DFT results

Bi1 Cl1 Te1 (space group P63mc, No. 186)
functional: LDA (VWN)
computed smallest direct gap: 1.072 eV
experiment: band gap 0.77 eV (an absorption edge that doping may raise slightly, at 5 K, by infrared transmission, on thin flakes)